First-principles data

When YGa2N3 [Cmc21] is calculated with r2SCAN+rVV10 (remark: doubtful: it includes the strain energy of another functional's geometry), the formation enthalpy is -1.07 eV per atom. When a N_{S} center in trigonal MoSTe [P-3m1, No. 164] (at a (0001) biaxial strain of -0.8% (ordered structure's axes), site fraction 1/8) is calculated with LDA (remark: doubtful), the net μ_spin per cell is 0.000 Bohr magnetons and the largest local spin magnetic moment μ_spin is 0.000 Bohr magnetons. We ran PBE on Be2Zn2Se3Te [Pmm2] and found that its formation enthalpy is -0.62 eV per atom. We ran PBEsol on the (001) surface of rutile HfO2 [P42/mnm] (4.8 Å film) and found that its ionization energy is 4.74 eV. We ran PBEsol on a neutral Ti vacancy in Ta3TiC4 [P4/mmm] (32-atom cell) and found that its mean outward displacement of first-shell atoms from the defect site is 0.057 Å and its maximum atomic displacement in the host lattice is 0.074 Å. In the lab, bulk Cu2GeS3 (Cc) shows a band gap of 1.59 eV (exciton photoluminescence). When monoclinic Cu2GeS3(010) surface [Cc, No. 9] (film 11.1 angstroms in thickness) is calculated with PW91, the theoretical smallest direct gap is 0.562 eV. We ran PBE on rhombohedral NbSbF(11-20) surface [R3m, No. 160] (film 7.6 angstroms in thickness) (remark: doubtful: it includes the strain energy of another functional's geometry) and found that its E_surf is 0.23 J/m². We ran PET-OMat-S (machine-learned potential) on orthorhombic HfNiSi2(100) surface [Pmn21, No. 31] (film 5.8 angstroms in thickness) and found that its E_surf is 1.33 J/m². We ran SevenNet-l3i5+D3(BJ) (machine-learned potential) on monoclinic La2AlLuO6 [Pm, No. 6] and found that its volume per atom is 14.6 Å³ per atom. When Fe substituting for Ga (next to 2 P and 2 Sb) in Ga2AlP2Sb [Imm2] (under -2.25% of biaxial strain in the (001) plane ({001} on the underlying tetragonal axes), 1 in 10) is calculated with r2SCAN, the net μ_spin per cell is 3 Bohr magnetons and the largest local spin magnetic moment μ_spin is 2.535 Bohr magnetons. We ran PBEsol on a W_{Nb} center in tetragonal NbAs [I41md, No. 109] (1 in every 18 substituted) and found that its cell parameter a is 3.435 Å, its lattice parameter c is 11.57 Å, its mean distance between the dopant and its 6 nearest neighbours is 2.582 Å and its change in cell volume per atom is -0.476 %. We ran PBE+D3(BJ) on an ultrathin sheet of 2H-WSSe (3 monolayers) and found that its average distance from each atom to its closest neighbor is 2.453 Å, its out-of-plane distance between the outermost atoms is 15.76 Å and its avg. interlayer spacing is 6.250 Å. We ran PBEsol+U on a v_{Ti}^0 center (site 2 of 2) in monoclinic HfZrTi2O8 [P2, No. 3] (cell size N_atoms = 24) and found that its theoretical largest Eg near the Fermi energy is 2.827 eV and its theoretical HOMO-LUMO gap is 0.000 eV. Measurements on In0.5Al0.5N (alloy, wurtzite, P63mc) find an optical gap of 2.56 eV (film, sputtered on sapphire, degenerate n-type 10^20-10^21 cm-3, Burstein-Moss shifted). We ran HSE06 on rhombohedral ordered In0.5Al0.5N(10-10) surface [R-3m, No. 166] (film 4.5 angstroms in thickness) and found that its theoretical band gap is 0.00 eV. We ran PBE on rhombohedral TlBiTe2(11-20) surface [R-3m, No. 166] (film 4.5 angstroms in thickness) and found that its EA is 3.64 eV. As measured, bulk KI (B1 (NaCl-type), Fm-3m) has a band gap of 6.2 eV. When the (001) surface of KI [Fm-3m] (17.5 Å film) is calculated with HSE06@PBE, the theoretical band gap is 4.94 eV. We ran r2SCAN+D3(BJ) on monoclinic ordered Sb2Se0.5Te2.5 [C2/m, No. 12] and found that its avg. interlayer spacing is 10.26 Å. We ran SevenNet-0 (machine-learned potential) on PdCrSb2 [P-3m1] and found that its formation enthalpy is -0.23 eV per atom. In the lab, MgO (Fm-3m) shows a mean surface energy of 1 J/m² (298 K, in vacuum). When MgO(110) surface (film 8.9 angstroms in thickness) is calculated with LDA (remark: doubtful: it includes the strain energy of another functional's geometry), the E_surf is 2.52 J/m². We ran PBE on tetragonal Cd3Hg2SeTe4 [I-4m2, No. 119] and found that its Hill-averaged shear modulus GH is 13.25 GPa, its E_Hill is 35.44 GPa, its stiffness matrix element C11 is 58.45 GPa, its stiffness matrix element C12 is 20.86 GPa, its stiffness matrix element C13 is 30.91 GPa and its stiffness matrix element C33 is 45.46 GPa. When Ga substituting for Si in Si2N2O [Cmc21] (1 in 12) is calculated with MACE-MPA-0 (machine-learned potential), the substitutional energy is 2.59 eV. When a v_{Si}^0 center in monoclinic ordered Ge0.8Si0.2 [C2/m, No. 12] (30-atom supercell, Si-rich conditions) is calculated with PBE (remark: doubtful: it includes the strain energy of another functional's geometry), the E_f is 1.64 eV. When the (110) surface of IrCoCdSi [P4mm] (6.0 Å film) is calculated with LDA, the magnetic moment is 0.06 μ_B/atom. We ran PBE+D3(BJ) on a v_{As}^0 center (site 2 of 4) in monoclinic In3Al2As4Sb [Cm, No. 8] (cell size N_atoms = 30) and found that its theoretical HOMO-LUMO gap is 0.000 eV. We ran PBE on trigonal WSiC2 [P3m1, No. 156] and found that its cell parameter a is 3.113 Å, its lattice parameter c is 5.619 Å, its density is 8.309 g/cc, its average distance from each atom to its closest neighbor is 1.944 Å and its closest atom–atom distance is 1.890 Å. We ran PBE+D3(BJ) on a sheet of In3Ga3S2Se4 [Cm] (1 layer) and found that its cleaving energy is 0.30 J/m². When tetragonal CoCu2 [I4/mmm, No. 139] is calculated with EAM (force field), the Hill-averaged shear modulus GH is 56.49 GPa, the E_Hill is 147.8 GPa, the stiffness matrix element C11 is 234.5 GPa, the stiffness matrix element C12 is 50.98 GPa, the stiffness matrix element C13 is 106.3 GPa and the stiffness matrix element C33 is 162.4 GPa. We ran LDA (VWN) on a C_{N} center (next to 3 Hf and 3 Zr) in monoclinic ordered Hf0.5Zr0.5N [C2/m, No. 12] (25% C-doped) and found that its density of states N(E) averaged over approximately EF ± 0.4 eV is 0.282 states/eV per atom. We ran PBE0@PBE on rhombohedral ordered Ga0.5Al0.5N [R3m, No. 160] and found that its theoretical largest Eg near the Fermi energy is 4.469 eV and its theoretical HOMO-LUMO gap is 4.469 eV. When rhombohedral ordered Ga0.6Al0.4Sb(11-20) surface [R3m, No. 160] (film 8.7 angstroms in thickness) is calculated with PBEsol, the EA is 4.11 eV. When Sr6GaBiO2 [P4/mmm] is calculated with HSE06+D3(BJ)-ATM (remark: doubtful: the step to a band edge, which was taken from another method's bands, may not hold here), the theoretical band gap is 0.00 eV. We ran r2SCAN on orthorhombic Sr3P4(010) surface [Fdd2, No. 43] (film 8.6 angstroms in thickness) and found that its ionization energy is 3.25 eV.